Computed values

| Crystal | Space group | System | Theory | Remark | Result | experimental value |
|---|---|---|---|---|---|---|
| Sr2PdLiAs2 | Pmmn | - | SCAN+rVV10 | - | density of states N(E) averaged over approximately E$_{F}$ ± 0.4 eV 0.286 states/eV per atom | - |
| tetragonal TaSiC$_{2}$ | P$\bar{4}$m2 | - | PET-MAD-S 1.6 (machine-learned potential) | - | formation energy -0.01 eV atom⁻¹ | - |
| orthorhombic TaNb$_{2}$TiSi$_{4}$ | Pmm2 | - | PBEsol | - | ρ$_{calc}$ 7.134 g/cm³; ⟨d$_{NN}$⟩ 2.610 Å; unit cell dimension a 3.313 Å; lattice parameter b 7.871 Å; lattice constant c 4.703 Å; ⟨d⟩ from the Nb site to its 12 NNs 2.843 Å | - |
| tetragonal TaYGe | P4/nmm | - | MACE-MPA-0 (machine-learned potential) | without LO-TO splitting | highest-frequency Γ mode without LO–TO splitting 180 1/cm | - |
| trigonal W$_{5}$Ta$_{4}$ | P$\bar{3}$m1 | - | SCAN | - | density of states N(E) averaged over approximately E$_{F}$ ± 0.2 eV 0.536 states/eV per atom | - |
| orthorhombic NiIrFeV | Pmmm | (001) biaxial strain, ε = +1% | optB86b-vdW | doubtful | total magnetic moment per atom 0.40 μB per atom | - |
| 8H-silicon carbide | - | sheared by +3.6% between the [11$\bar{2}$0] and [1$\bar{1}$00] axes | evGW0@r2SCAN | - | onset energy of strong light absorption (abs. coeff. 10/μm) 5.622 eV; reflectance at 589 nm 19.11 %; RI at 589 nm 2.554; 589 nm extinction coefficient 0.000; RI at 193 nm 3.723; 193 nm extinction coefficient 0.588 | unstrained SiC (phase not stated): refractive index = 2.68 |
| rhombohedral Rh$_{4}$Sb$_{4}$SeS$_{3}$ | R3 | (0001) biaxial strain, ε = -1.5% | SCAN0 | - | computed min. direct gap 2.738 eV | - |
| triclinic Pb$_{2}$AgCu$_{3}$Te$_{6}$ | P1 | +3% axial strain in the [001] direction | HSE06 | - | density of states N(E) averaged over approximately E$_{F}$ ± 0.4 eV 0.207 states/eV per atom; total energy per atom referenced to zero strain 4.257 meV atom⁻¹; uniaxial stress (tension positive) 1.466 GPa | - |
| Zn2CdHgSe4 | I-42m | - | HSEsol | - | computed band gap 1.30 eV | - |
| tetragonal AuPt$_{4}$Zr$_{5}$ | P4/mmm | - | r2SCAN | - | formation energy -0.88 eV atom⁻¹ | - |
| orthorhombic PbAlPd$_{6}$ | Amm2 | - | PBEsol | - | computed band gap 0.00 eV | - |
| rhombohedral Ag$_{3}$RhBa$_{4}$ | R$\bar{3}$m | - | LAK | - | computed band gap 0.00 eV | - |
| AgLiCdSiSe4 | I-4 | - | PBEsol | - | formation energy -0.56 eV atom⁻¹ | - |
| tetragonal Ti$_{2}$Ge | I4/mcm | - | BEEF-vdW | doubtful: it includes the strain energy of another functional's geometry | formation energy -0.53 eV atom⁻¹ | - |
| triclinic C$_{6}$Al$_{2}$Cl$_{10}$N$_{2}$S$_{4}$ | P$\bar{1}$ | under 1.5 GPa pressure | r2SCAN+D3(BJ) | - | unit cell dimension a 6.720 Å; lattice parameter b 6.964 Å; lattice constant c 11.28 Å; ρ$_{calc}$ 2.204 g/cm³; ⟨d$_{NN}$⟩ 1.758 Å; d$_{min}$(N–first shell) 1.338 Å | C6Al2Cl10N2S4 (P-1): a = 7.202, b = 7.229, c = 11.284 Å (293 K, X-ray diffraction, on the paper's own axes) |
| Ba2VO3H | Immm | - | HSE06 | - | computed band gap 2.97 eV | - |
| hexagonal Ge2Sb2Te5 | P-3m1 | +4.5% shear strain between [1-100] and [0001] | BEEF-vdW | doubtful: the k-mesh, or the interpolation on it, may be too coarse | density of states N(E) averaged over approximately E$_{F}$ ± 0.2 eV 0.127 states/eV per atom | - |
| Cs2AgSiBr5Cl | I4mm | - | HSE03 | - | computed band gap 0.00 eV | - |
| tetragonal CaSr$_{4}$S$_{5}$ | I4/mmm | - | MS2 | - | formation energy -2.30 eV atom⁻¹ | - |
| monoclinic Al$_{2}$WTi$_{2}$ | C2/m | under 10 GPa pressure | r2SCAN | - | average volume per atom 15.0 Å³/atom | - |
| triclinic C$_{2}$ClNO | P$\bar{1}$ | under 1 GPa pressure | PBEsol+D3(BJ) | - | computed min. direct gap 2.675 eV | - |
| hexagonal Cr$_{2}$GeN | P6$_{3}$/mmc | - | r2SCAN | - | computed band gap 0.00 eV | - |
| orthorhombic Ni$_{2}$Co$_{2}$Hf$_{3}$Si$_{5}$ | Pmm2 | under 4 GPa pressure | SevenNet-l3i5 (machine-learned potential) | - | average volume per atom 15.1 Å³/atom | - |
| hexagonal Zn$_{2}$Fe$_{3}$Ho | P6/mmm | - | PET-OMat-S (machine-learned potential) | - | arithmetic mean of the Voigt and Reuss shear moduli 52.83 GPa; polycrystalline Young's modulus (Hill) 133.1 GPa; second-order elastic constant C$_{11}$ 153.8 GPa; second-order elastic constant C$_{12}$ 59.49 GPa; second-order elastic constant C$_{13}$ 54.84 GPa; second-order elastic constant C$_{33}$ 187.9 GPa | - |
| rhombohedral Ru$_{4}$Ti$_{3}$Mg | R$\bar{3}$m | - | LDA | - | density of states N(E) averaged over approximately E$_{F}$ ± 0.2 eV 0.680 states/eV per atom | - |
| monoclinic Pd$_{10}$VTa | C2/m | - | r2SCAN | - | formation energy -0.33 eV atom⁻¹ | - |
| Ag3GeTe4 | Pmn21 | - | PBEsol | - | computed band gap 0.00 eV | - |
| monoclinic Ga$_{2}$AlZn$_{3}$Hf | C2/m | C2/m chemical order, 33% hetero-pairs | r2SCAN+SOC | - | computed band gap 0.00 eV | - |
| trirutile magnesium tantalate | - | (001) biaxial strain, ε = -4.5% | HSE06 | - | CBM effective mass 1.25 m_0 | - |
| rhombohedral uranyl chloride | R$\bar{3}$m | - | SevenNet-l3i5+D3(BJ) (machine-learned potential) | - | arithmetic mean of the Voigt and Reuss shear moduli 16.85 GPa; polycrystalline Young's modulus (Hill) 43.97 GPa; second-order elastic constant C$_{11}$ 100.7 GPa; second-order elastic constant C$_{12}$ 45.46 GPa; second-order elastic constant C$_{13}$ 15.30 GPa; second-order elastic constant C$_{33}$ 37.90 GPa | - |
| triclinic CdZnGe$_{2}$As$_{4}$ | P1 | - | r2SCAN | - | computed min. direct gap 0.310 eV | - |